Computed values

TiSiC₂ [R3m], uniaxially strained by +1.6% along [0001], zero transverse strain
functional: r2SCAN+D3(BJ)-ATM
remark: without LO-TO splitting
highest Γ-point phonon frequency: 751 cm^-1

zinc-blende GaAs [F-43m], +1.6% uniaxial strain along [110], other dimensions held
functional: GGA-PBE
remark: without LO-TO splitting
highest Γ-point phonon frequency: 246 cm^-1
measured: unstrained GaAs (F-43m): highest zone-centre phonon 269 cm⁻¹ (far-infrared ellipsometry)

BN [P-6m2]
functional: DFT-LDA
remark: without LO-TO splitting
highest Γ-point phonon frequency: 1423 cm^-1
measured: BN (hexagonal, AA' stacking, P63/mmc): highest zone-centre phonon 1366 cm⁻¹ (Raman spectroscopy)

hexagonal WC
functional: SevenNet-0 (machine-learned potential)
remark: without LO-TO splitting
highest Γ-point phonon frequency: 467 cm^-1

cubic PbTiO₃, at 3 GPa
functional: GGA-PBE
remark: without LO-TO splitting
highest Γ-point phonon frequency: 478 cm^-1
measured: PbTiO3 (tetragonal, P4mm) at ambient pressure: highest zone-centre phonon 794 cm⁻¹ (single crystal, A1(LO3) mode, Raman)

NaCl-type CaSe
functional: GGA-PBE
remark: without LO-TO splitting
highest Γ-point phonon frequency: 170 cm^-1
measured: highest zone-centre phonon 168 cm⁻¹ (single crystal, infrared reflection)

titanium silicide (TiSi) [Cmmm], -2.4% biaxial strain parallel to (100)
functional: GGA-PBE
remark: without LO-TO splitting
highest Γ-point phonon frequency: 372 cm^-1

beta-NiAs₂, uniaxial strain ∥ [010]: +3.6%
functional: r²SCAN
remark: without LO-TO splitting
highest Γ-point phonon frequency: 267 cm^-1

ordered Si₀.₅Ge₀.₅O₂ [Pmn2₁]
functional: GGA-PBE
remark: without LO-TO splitting
highest Γ-point phonon frequency: 869 cm^-1

Sn₂GeSiO₈ [Cmmm], uniaxially strained by +2.4% along [001], zero transverse strain
functional: GGA-PBEsol
remark: without LO-TO splitting
highest Γ-point phonon frequency: 775 cm^-1

CSiO4 [Cmmm]
functional: MACE-MPA-0 (machine-learned potential)
remark: doubtful: it relaxed to a cell whose proportions differ from the given one's by over 8%; without LO-TO splitting
highest Γ-point phonon frequency: 1005 cm^-1

gallium sulfide (Ga₂S₃) [R-3c], +1.2% biaxial strain parallel to (0001)
functional: GGA-PBE
remark: without LO-TO splitting
highest Γ-point phonon frequency: 337 cm^-1
measured: unstrained Ga2S3 (Cc): highest zone-centre phonon 411 cm⁻¹ (powder, infrared spectroscopy)

Nb₃Ni₃SnGeSi₂ [Pm]
functional: PET-OMat-S (machine-learned potential)
remark: without LO-TO splitting
highest Γ-point phonon frequency: 455 cm^-1

InBAsBi [R3m]
functional: PBE+D3(BJ)
remark: without LO-TO splitting
highest Γ-point phonon frequency: 583 cm^-1

rutile (TiO₂), (100) in-plane biaxial strain of +3%, no out-of-plane cell relaxation
functional: PET-MAD-S 1.6 (machine-learned potential)
remark: without LO-TO splitting
highest Γ-point phonon frequency: 727 cm^-1
measured: unstrained TiO2 (rutile, P42/mnm): highest zone-centre phonon 826 cm⁻¹ (Raman)

Sn3SiGe4 [P3m1], -0.5% biaxial strain in the (11-20) plane
functional: GGA-PBE
remark: without LO-TO splitting
highest Γ-point phonon frequency: 348 cm^-1